Computed values

RuAl₃ (space group Pmmn) | DFT (r2SCAN) | atomic volume 15 Å³/atom
SrIn₂SnO₆ (space group R3̄) | DFT (PBEsol) | atomic volume 15 Å³/atom
CaCuP (space group P6₃/mmc) | hybrid DFT (HSE06) | atomic volume 19 Å³/atom
FeRhCoSi (space group F4̄3m), uniaxial strain ∥ [001]: +1% | DFT (PBEsol) | atomic volume 12 Å³/atom
AuSbS₂ (space group Pm) | rev-vdW-DF2 | atomic volume 26 Å³/atom
CoAu₂CuSn₂ (space group Immm), uniaxial strain ∥ [100]: +1.5% | DFT (PBEsol) (remark: not the ground state) | atomic volume 17 Å³/atom
chalcopyrite ZnSnN₂ (space group I4̄2d), -0.5% (001) biaxial strain | hybrid DFT (HSE06) | atomic volume 13 Å³/atom
Al₂S₂BrI (space group Pmm2) | DFT (LDA) | atomic volume 23 Å³/atom
Hf₂Zr₂O (space group P3̄m1) | DFT (LDA) | atomic volume 18 Å³/atom
TaPd₂ (space group Cmcm) | HISS (remark: doubtful) | atomic volume 16 Å³/atom [experimental value: TaPd2 (Immm): volume 15.36 Å³/atom (diffraction)]
La₃CoSn (space group Pm3̄m) | DFT (LDA) | atomic volume 28 Å³/atom
NbPt2Se3Te3 (space group P3m1) | HSE06+D3(BJ) | atomic volume 22 Å³/atom